Calculated properties

VPt₃S₈ [#164], Nb-for-Pt substitution (site 1 of 2), 1 out of 9; rVV10; N(E) within ~0.4 eV of E_F 0.414 states/eV per atom; maximum spin magnetic moment on a single atom 1.229 μB
Nb₄Rh [#166], neutral missing Nb atom (next to 5 Nb and 3 Rh), 35-atom supercell; HSE12; N(E) within ~0.4 eV of E_F 0.587 states/eV per atom
PdGaO₂ [#194], Si-for-Ga substitution, 25% Si substitution; r²SCAN; N(E) within ~0.4 eV of E_F 0.257 states/eV per atom
Sr₅Ag₂Zn [#69], Y-for-Sr substitution (9-fold site), 1 out of 20; GGA-PBEsol; N(E) within ~0.4 eV of E_F 0.843 states/eV per atom
HfZrAg [#129], neutral missing Hf atom, 24-atom supercell; MS1; N(E) within ~0.4 eV of E_F 0.877 states/eV per atom
1T-TiSe2 [P-3m1], Lu substituting for Ti, 5.56% Lu; vdW-DF; N(E) within ~0.4 eV of E_F 0.300 states/eV per atom
Pt3Ag3Te8 [R-3m], neutral Pt interstitial, 28-atom cell; HSEsol; N(E) within ~0.4 eV of E_F 0.367 states/eV per atom
Zr₂AuZn [#139], neutral Zr self-interstitial, 32-atom supercell; optB88-vdW; N(E) within ~0.4 eV of E_F 0.872 states/eV per atom
TaPd7 [C2/m], neutral Pd vacancy (next to 8 Pd and 4 Ta), 32-atom cell; HSE; N(E) within ~0.4 eV of E_F 0.318 states/eV per atom
PtCuAl [P-3m1]; EV93; N(E) within ~0.4 eV of E_F 0.340 states/eV per atom
Pt₅Cu₄ [#1], neutral missing Pt atom (site 2 of 5), 36-atom supercell; GGA-PBEsol; N(E) within ~0.4 eV of E_F 0.815 states/eV per atom
Y₅Hf₃N₈ [#166], neutral missing Y atom (site 1 of 3), 32-atom supercell; TM; N(E) within ~0.4 eV of E_F 0.133 states/eV per atom
Zr₅Te₄ [#87], Sc-for-Zr substitution (12-fold site), 1 out of 15; GGA-PBEsol; N(E) within ~0.4 eV of E_F 0.690 states/eV per atom
In3AlN3P [P3m1], O substituting for N (next to 1 Al), 1 in 12; optPBE-vdW; N(E) within ~0.4 eV of E_F 0.116 states/eV per atom
HfPdSi [#157], neutral missing Si atom (next to 3 Hf and 6 Pd), 27-atom supercell; DFT-LDA (remark: doubtful: the average over energy may be far from the value at the Fermi level itself, and can even change the other way); N(E) within ~0.4 eV of E_F 0.429 states/eV per atom
RhPd₃ [#221], neutral C interstitial, 32-atom supercell; HSE12s; N(E) within ~0.4 eV of E_F 0.973 states/eV per atom
LaPd₆Cu₆ [#12], neutral missing Cu atom (site 2 of 2), 26-atom supercell; r²SCAN; N(E) within ~0.4 eV of E_F 0.311 states/eV per atom
Ti3O4 [I4/mmm], F substituting for O (4-fold site), 1 in 20; DFT-LDA; N(E) within ~0.4 eV of E_F 0.407 states/eV per atom
scheelite-type KRuO₄; GGA-PBEsol; N(E) within ~0.4 eV of E_F 0.601 states/eV per atom; spin polarisation of the electronic states near the Fermi level 40.11 %; maximum spin magnetic moment on a single atom 0.409 μB [experiment: ordered moment 0.57 μB (for Ru, 3.5 K, neutron powder diffraction)]
CoZnSb [#216], neutral missing Co atom, 24-atom supercell; r²SCAN; N(E) within ~0.4 eV of E_F 0.670 states/eV per atom
GaBPSb [#8], neutral missing B atom (site 3 of 3), 24-atom supercell; r²SCAN; N(E) within ~0.4 eV of E_F 0.144 states/eV per atom
Fe5Pt5Pd2 [C2/m]; r²SCAN; N(E) within ~0.4 eV of E_F 0.662 states/eV per atom; spin polarisation of the electronic states near the Fermi level -49.01 %; maximum spin magnetic moment on a single atom 3.280 μB
Sc₆Ge₂PS₃ [#12]; GGA-PBEsol; N(E) within ~0.4 eV of E_F 0.282 states/eV per atom
MgY₃Pd₄ [#123], neutral B interstitial, 32-atom supercell; r²SCAN+SOC; N(E) within ~0.4 eV of E_F 0.488 states/eV per atom
Zr₃Nb₂CN₄ [#8], neutral missing Zr atom (site 2 of 3), 30-atom supercell; GGA-PBEsol; N(E) within ~0.4 eV of E_F 0.295 states/eV per atom
Ta₄NbMo₂C₇ [#8], W-for-Mo substitution (site 1 of 2), 1 out of 6; HISS; N(E) within ~0.4 eV of E_F 0.251 states/eV per atom
rock-salt ZrN [Fm-3m], Sb substituting for Zr, 1 in 16; HSE; N(E) within ~0.4 eV of E_F 0.264 states/eV per atom
Ca₃Au₈Sn₃ [#2], neutral missing Au atom (10-fold site), 28-atom supercell; r²SCAN; N(E) within ~0.4 eV of E_F 0.363 states/eV per atom
Mg2YCu9 [C2/m]; GGA-PBEsol; N(E) within ~0.4 eV of E_F 0.425 states/eV per atom
Co3Zn [P4/mmm], neutral Co vacancy (next to 8 Co and 4 Zn), 32-atom cell; GGA-PBEsol; N(E) within ~0.4 eV of E_F 1.030 states/eV per atom; spin polarisation of the electronic states near the Fermi level -56.49 %; total magnetic moment per cell 33.66 μB; maximum spin magnetic moment on a single atom 1.715 μB
Pd₃AuBi₂Sb₆ [#148]; SCAN+rVV10; N(E) within ~0.4 eV of E_F 0.380 states/eV per atom
Zr₁₀In₃Bi₃ [#189], neutral N interstitial, 32-atom supercell; HSE; N(E) within ~0.4 eV of E_F 0.501 states/eV per atom